Ga3 In3 S3 Se1 Te2, atomically thin sheet by GGA-PBE (remark: doubtful: it includes the strain energy of another functional's geometry) -> enthalpy of mixing from the two-dimensional end members InGaSSe and InGaSTe of the same structure type -3.044 meV atom⁻¹
ordered Hf₀.₂₅Ti₀.₇₅N in Cmmm, neutral N vacancy (V_N) (next to 1 Hf and 5 Ti), 32-atom cell by rev-vdW-DF2 -> density of electronic states g(E) within roughly 0.4 eV on either side of the Fermi level 0.402 states/eV per atom
W2MoSi6 in C222 by GGA-PBE -> unit-cell edge length a 4.617 Å, b lattice parameter 8.005 Å, c 6.636 Å
anti-CdCl2-type dicesium oxide in R3̄m, (112̄0) facet, 6.2 Å film by HSE06@PBE -> theoretical E_g 2.03 eV [experiment: Cs2O (R-3m): band gap 2.0 eV (n-type)]
Ag1 Co3 in Pm3̄m, (111) facet, 4.3 Å film by GGA-PBE -> net magnetization 1.38 Bohr magnetons per atom
ordered W₀.₅Mo₀.₅Ge₂ in Cmme by GGA-PBEsol -> unit-cell edge length a 4.670 Å, b lattice parameter 8.189 Å, c 9.340 Å, crystal density 10.61 g cm⁻³, average nearest-neighbor distance 2.670 Å, minimum distance between any two atoms 2.660 Å
ordered W₀.₅Mo₀.₅ in Cmmm, (100) facet, 6.3 Å film by GGA-PBE -> work function 3.36 eV
ordered ZnS₀.₅Se₀.₅ in P3m1, neutral native Zn interstitial (Znᵢ), 36-atom cell by r2SCAN+D3(BJ) -> theoretical largest gap near E_F 1.211 eV, theoretical HOMO-LUMO energy gap ΔE_HL 0.774 eV
Ta₂O₅ (ditantalum pentoxide) in Cmmm, Zr dopant on a Ta site (Zr_Ta), 25% Zr by LDA (remark: doubtful) -> total spin moment per cell 0.100 μB, maximum atom-resolved spin moment 0.024 μB
Br1 Cd1 Cl5 Ge1, atomically thin sheet by GGA-PBEsol -> average nearest-neighbor distance 2.372 Å, height difference Δz between the highest and lowest atoms 2.893 Å, unit-cell edge length a 6.337 Å, b lattice parameter 6.394 Å, average bond length from Br to its 2 closest atoms 2.593 Å, average bond length from Cl to its 2 closest atoms 2.466 Å
Ge2SSe in P21/m by HSE06@PBE -> theoretical lowest direct bandgap 1.607 eV [experiment: Ge2SSe (alloy, Pnma): smallest direct gap 1.38 eV (polarised absorption and photoreflectance)]
ordered Ba₂Zr₀.₅Ti₀.₅SnO₆ in I4/mmm by rigid-ion Morse (force field) -> bulk modulus 161 GPa